{"formula": "Ni3Pt4Mo", "sg": "I4/mmm", "case": "external pressure of 3 GPa", "xc": "DFT-r2SCAN", "lattice parameter along the a axis [Å]": 3.825, "lattice parameter c [Å]": 14.68, "mass density [g cm⁻³]": 16.28, "⟨d_NN⟩ [Å]": 2.625, "shortest Pt–neighbor distance in the first coordination shell [Å]": 2.611, "largest Pt–ligand distance in the first coordination shell [Å]": 2.704}
{"formula": "Sb2Te3", "sg": "P-3m1", "case": "uniaxial strain ε = +1% along [1-100]", "xc": "GW (G0W0 from r²SCAN)", "theoretical band gap [eV]": 0.57, "expt.": "unstrained Sb2Te3 (rhombohedral, R-3m): band gap = 0.3 eV"}
{"formula": "CuNb", "sg": "P4/mmm", "xc": "DFT-r2SCAN", "theoretical band gap [eV]": 0.00}
{"formula": "distorted-rutile NbO2", "sg": "I4_1/a", "case": "external pressure of 6 GPa", "xc": "DFT-HSE06", "V/N [A^3/atom]": 11.4, "expt.": "NbO2 (I41/a) at ambient pressure: volume = 11.69 Å³/atom (diffraction)"}
{"formula": "Pd5Co3", "sg": "P4/mmm", "xc": "PET-OMat-S (machine-learned potential)", "compression modulus [GPa]": 155}
{"formula": "HTT NiLa2O4", "case": "uniaxial strain ε = +1.5% along [001]", "xc": "DFT-r2SCAN", "remark": "not the ground state", "V/N [A^3/atom]": 13.5, "expt.": "unstrained NiLa2O4 (I4/mmm): volume = 13.52 Å³/atom (diffraction)"}
{"formula": "TaPt2Se3Te3", "sg": "Cm", "case": "at 4 GPa", "xc": "r²SCAN+D3(BJ)", "largest Ta–ligand distance in the first coordination shell [Å]": 2.811, "dilatation ΔV/V [%]": -8.822}
{"formula": "Zn2AuAgY4", "sg": "Pmm2", "xc": "DFT-HSE06", "theoretical band gap [eV]": 0.00}
{"formula": "TiCo7", "sg": "P-6m2", "case": "-1.5% biaxial strain in the (0001) plane", "xc": "v2-sregTM", "remark": "doubtful", "total magnetic moment per atom [Bohr magnetons per atom]": 1.08}
{"formula": "Hg2Zn3MgS6", "sg": "P1", "xc": "AM05", "conduction-band effective mass [mₑ]": 0.15}
{"formula": "Sc4Ag2LiAl", "sg": "R-3m", "xc": "WC", "mean density of states in a window of roughly ±0.2 eV centred on E_F [states/eV per atom]": 1.096}
{"formula": "Bi3GaSe2Te4", "sg": "Imm2", "xc": "DFT-r2SCAN", "heat of formation [eV per atom]": -0.08}
{"formula": "ZnK2Cl4", "sg": "C2/m", "xc": "DFT-PBEsol", "isotropic shear modulus μ (Hill approximation) [GPa]": 9.56, "polycrystalline Young's modulus (Hill) [GPa]": 24.40, "ν (Hill average)": 0.276, "longitudinal wave speed c_L in a polycrystal [km/s]": 3.363, "aggregate shear-wave velocity V_S [km/s]": 1.871}
{"formula": "RuCoPtPd", "sg": "Pmmm", "xc": "DFT-PBEsol", "total magnetic moment per atom [Bohr magnetons per atom]": 0.62}
{"formula": "NbHf3C2Si2", "sg": "P3m1", "case": "uniaxial strain ε = +1.5% along [1-100]", "xc": "DFT-r2SCAN", "average transverse strain [%]": -0.468}
{"formula": "A15 Mo3Si", "case": "(001) plane strained biaxially by +1.5%", "xc": "DFT-r2SCAN", "remark": "doubtful", "mean density of states in a window of roughly ±0.2 eV centred on E_F [states/eV per atom]": 0.482}
{"formula": "Pt4B", "sg": "R-3m", "xc": "WC", "theoretical band gap [eV]": 0.00}
{"formula": "Ti2HfSi3", "sg": "C2", "xc": "DFT-r2SCAN", "V/N [A^3/atom]": 15.5}
{"formula": "NiPd2CoFe4", "sg": "I4/mmm", "case": "(001) plane strained biaxially by +1.2%", "xc": "SevenNet-l3i5 (machine-learned potential)", "V/N [A^3/atom]": 12.7}
{"formula": "Zn3Se2Te", "sg": "I-4m2", "case": "uniaxial strain ε = +3% along [100]", "xc": "DFT-r2SCAN", "V/N [A^3/atom]": 24.9}
{"formula": "MoWS3Se", "case": "freestanding sheet, uniaxial strain of -2% in the sheet plane, transverse to the shortest primitive vector", "xc": "HISS", "conduction-band effective mass [mₑ]": 0.37}
{"formula": "MgCdSe2", "sg": "I-42d", "xc": "SOGGA", "V/N [A^3/atom]": 26.9}
{"formula": "Co2IrSc", "sg": "P4/mmm", "xc": "LAK", "remark": "doubtful: a missing or small moment may come from starting with too little spin, or none", "mean density of states in a window of roughly ±0.2 eV centred on E_F [states/eV per atom]": 1.235, "average Fermi velocity [10⁵ m/s]": 2.930}
{"formula": "BaSrCuP2", "sg": "Cmc21", "case": "+2% biaxial strain in the (001) plane", "xc": "r²SCAN-L", "mean density of states in a window of roughly ±0.2 eV centred on E_F [states/eV per atom]": 0.621}
{"formula": "GaInCl6", "sg": "C2", "xc": "PET-MAD-S 1.6+D3(BJ) (machine-learned potential)", "heat of formation [eV per atom]": -1.41}
{"formula": "Co4Fe3", "sg": "I4/mmm", "xc": "MACE-MPA-0 (machine-learned potential)", "elastic modulus C44 [GPa]": 139.4, "ν (Hill average)": 0.296, "longitudinal wave speed c_L in a polycrystal [km/s]": 6.384, "aggregate shear-wave velocity V_S [km/s]": 3.437, "θ_D from the mean sound velocity [K]": 504.9}
{"formula": "Fe3CrNb2", "sg": "P6_3/mmc", "xc": "DFT-PBEsol", "V/N [A^3/atom]": 12.6}
{"formula": "Cd2SrAs2", "sg": "P-3m1", "xc": "DFT (LDA)", "elastic modulus C33 [GPa]": 94.32, "elastic modulus C44 [GPa]": 27.12, "ν (Hill average)": 0.275, "longitudinal wave speed c_L in a polycrystal [km/s]": 4.027, "aggregate shear-wave velocity V_S [km/s]": 2.245, "θ_D from the mean sound velocity [K]": 257.2}
{"formula": "TiMoTe4", "sg": "P2/m", "case": "with the lattice vectors of HfTiTe4", "xc": "r²SCAN+rVV10", "theoretical band gap [eV]": 0.00}
{"formula": "In4NSb3", "sg": "I222", "case": "external pressure of 2 GPa", "xc": "DFT-r2SCAN", "remark": "doubtful: it relaxed to a cell whose proportions differ from the given one's by over 8%", "V/N [A^3/atom]": 23.9}
{"formula": "Co4Fe3Si", "sg": "I4/mmm", "xc": "DFT-r2SCAN", "total magnetic moment per atom [Bohr magnetons per atom]": 1.97}
{"formula": "C2H12Al2N2", "sg": "P21/c", "xc": "r²SCAN+D3(BJ)", "remark": "doubtful", "lattice parameter c [Å]": 11.05, "angle between the a and c axes of the conventional cell [deg]": 115.7}